Calculated properties

In<sub>2</sub>Se<sub>3</sub>, nanosheet; HSE06@PBE; calculated VBM–CBM gap 1.04 eV
PtSTe (No. 156), P = 1.5 GPa; r2SCAN+D3(BJ); calculated VBM–CBM gap 0.00 eV
zinc-blende GaSb (No. 216), at the lattice parameters of AlSb; DFT-HSE06; calculated VBM–CBM gap 0.61 eV; vs expt.: unstrained GaSb (F-43m): band gap = 0.67 eV
TaNbO<sub>5</sub> (No. 26), under biaxial strain of +1.5% in the (010) plane; HSE06@PBE; calculated VBM–CBM gap 4.56 eV
Hf<sub>2</sub>TiS<sub>3</sub>Se<sub>3</sub> (No. 156), (0001)-plane biaxial strain: +2.4%, cell clamped out of plane; r2SCAN0; calculated VBM–CBM gap 1.83 eV
ε-Cu3Sn (Pmmn), +2.4% biaxial strain in the (001) plane; PBE+D3(BJ); calculated VBM–CBM gap 0.00 eV; vs expt.: unstrained Cu3Sn (Cmcm): band gap = 0 eV (metallic, no gap)
Cs2PbSnBr6 (P4/mmm); DFT-PBE; calculated VBM–CBM gap 1.06 eV
CdSbSnCl (Pmmn); RPBE; calculated VBM–CBM gap 0.00 eV
HfO<sub>2</sub> (No. 137); SCAN; calculated VBM–CBM gap 5.28 eV; vs expt.: HfO2 (P21/c): band gap = 5.9 eV
InGa2AlO6 (Cm); PBE0@PBE; calculated VBM–CBM gap 4.54 eV
La<sub>2</sub>YLuO<sub>6</sub> (No. 156), P = 6 GPa; revTPSS; calculated VBM–CBM gap 3.56 eV
SrLaC<sub>12</sub> (No. 123); optB88-vdW; calculated VBM–CBM gap 0.00 eV
InGaO<sub>3</sub> (No. 155); DFT-PBE; calculated VBM–CBM gap 1.39 eV; vs expt.: InGaO3 (β-Ga2O3 type, C2/m): band gap = 3.3 eV (approximate)
Ti<sub>3</sub>Nb<sub>2</sub>C<sub>2</sub>N<sub>3</sub> (No. 44), under biaxial strain of -1.5% in the (001) plane; DFT (LDA); calculated VBM–CBM gap 0.00 eV
MgZn<sub>2</sub>Se<sub>3</sub> (No. 156); GW (G0W0 from PBE); calculated VBM–CBM gap 2.79 eV
stannite Cu2ZnGeSe4 (I-42m); DFT-HSE06; calculated VBM–CBM gap 0.79 eV; vs expt.: Cu2ZnGeSe4 (I-4): band gap = 1.38 eV (powder, diffuse reflectance)
cubic ZnS; DFT-PBE; calculated VBM–CBM gap 2.22 eV; vs expt.: band gap = 3.67 eV (cubic, 298 K)
LiNbO3-type MgSiO<sub>3</sub>, (0001)-plane biaxial strain: +2.4%, cell clamped out of plane; WC; calculated VBM–CBM gap 4.38 eV; vs expt.: unstrained MgSiO3 (enstatite, Pbca): band gap = 8.8 eV (300 K, normal-incidence specular reflectance)
CdZn<sub>2</sub>S<sub>3</sub> (No. 156); HSE06@PBE; calculated VBM–CBM gap 2.56 eV
Hf<sub>3</sub>Si<sub>3</sub>N<sub>8</sub> (No. 159); DFT-r2SCAN; calculated VBM–CBM gap 2.79 eV
spinel GeFe<sub>2</sub>O<sub>4</sub>, (111)-plane biaxial strain: +1.5%, cell clamped out of plane; DFT-PBEsol; calculated VBM–CBM gap 0.00 eV; vs expt.: unstrained GeFe2O4 (spinel, Fd-3m): optical gap = 2.3 eV (single crystal, approximate, optical absorption edge)
RbKMg<sub>2</sub>F<sub>6</sub> (No. 225); HSE06@PBE; calculated VBM–CBM gap 9.13 eV
Ga<sub>3</sub>AlN<sub>2</sub>P<sub>2</sub> (No. 35); HSE06+D3(BJ) (remark: doubtful: the step to a band edge, which was taken from another method's bands, may not hold here); calculated VBM–CBM gap 0.41 eV
GaAlAsSb (No. 156); DFT-HSE06; calculated VBM–CBM gap 0.00 eV
LaTaO<sub>4</sub> (No. 115), at the lattice parameters of YTaO<sub>4</sub>; GW (G0W0 from PBE); calculated VBM–CBM gap 2.67 eV
CuAu-ordered InGaP2 (P-4m2); DFT-PBEsol; calculated VBM–CBM gap 0.91 eV; vs expt.: InGaP2 (phase not stated): band gap = 1.86 eV (lattice-matched to GaAs; varies with ordering)
SnZnSSe, sheet; DFT-PBE; calculated VBM–CBM gap 0.80 eV
WV<sub>2</sub>S<sub>6</sub>, nanosheet, at the lattice parameters of WMo<sub>2</sub>S<sub>6</sub>; DFT-PBE; calculated VBM–CBM gap 0.00 eV
SnGeO4 (Cmmm), +1.5% biaxial strain in the (010) plane; DFT-PBEsol (remark: doubtful: the result may owe much to the strain of another method's geometry); calculated VBM–CBM gap 0.22 eV
NiO, nanosheet, at the lattice parameters of CuO; DFT-HSE06; calculated VBM–CBM gap 0.00 eV
In<sub>2</sub>AlGaO<sub>6</sub> (No. 146); HSE06@PBE; calculated VBM–CBM gap 3.76 eV
AgCu (P4/mmm), +1.5% uniaxial strain along [001]; DFT-r2SCAN; calculated VBM–CBM gap 0.00 eV